DFT results

LiAsSe2 (Cc); r2SCAN+D3(BJ) (remark: doubtful: it includes the strain energy of another functional's geometry); E_f -0.65 eV per atom
K4AlTaCl12 (R-3m); PBEsol; E_f -1.73 eV per atom
MnP-type PdSi (Pnma); PET-MAD-S 1.6 (machine-learned potential); E_f -0.51 eV per atom; vs expt.: formation enthalpy -54 kJ/mol, or -0.28 eV/atom
TaRu (R-3m); rev-vdW-DF2 (remark: doubtful: it includes the strain energy of another functional's geometry); E_f -0.03 eV per atom
HfWO5 (Pmc21); PBEsol; E_f -2.53 eV per atom
CdZnO2 (P3m1); PBE; E_f -1.15 eV per atom
Gd2SiWO8 (I-4); PBEsol; E_f -3.04 eV per atom
In6PAs5 (P3m1); r²SCAN; E_f -0.38 eV per atom
Sr2TiRuS6 (I4/m); MACE-MPA-0 (machine-learned potential); E_f -1.17 eV per atom
SnSc2Te4 (R-3m); LDA; E_f -0.92 eV per atom
Sc3Nb3Ni10B4 (Amm2); PBE; E_f -0.37 eV per atom
Cu3Al (Pmmm); LAK; E_f -0.13 eV per atom; vs expt.: Cu3Al (phase not stated): formation enthalpy -16.8 kcal/mol (298 K)
AgH4AsO4 (P2/m); PBE+D3(BJ); E_f -0.72 eV per atom
LiAgSn2 (P-3m1); PBEsol; E_f -0.13 eV per atom
Ni2In-type BaH2; LDA (remark: doubtful: it includes the strain energy of another functional's geometry); E_f -0.65 eV per atom; vs expt.: BaH2 (Pnma): formation enthalpy -178.7 kJ/mol (298.15 K, solution calorimetry of Ba and BaH2 in aqueous HCl)
Sr3ZrTi2O9 (P-3m1); LDA; E_f -3.62 eV per atom
LiTlGe (P63mc); PET-MAD-S 1.6 (machine-learned potential); E_f -0.07 eV per atom
ordered Ca0.5Sr0.5SnSe3 (P4/mmm); PBEsol; E_f -0.63 eV per atom
Rb2CuBiCl6 (P-3m1); PET-OMat-S (machine-learned potential); E_f -1.41 eV per atom
InGaAlSb3 (P3m1); PW91; E_f -0.16 eV per atom
ScGaSb2 (R-3m); PW91; E_f -0.30 eV per atom
MoSiAs (P4/nmm); MACE-MPA-0 (machine-learned potential); E_f -0.31 eV per atom
ordered Co2Sn0.5Ge0.5 (P-6m2); LDA (remark: doubtful: it includes the strain energy of another functional's geometry); E_f -0.02 eV per atom
HfZr2S6 (P-3m1); LDA (remark: doubtful: it includes the strain energy of another functional's geometry); E_f -1.62 eV per atom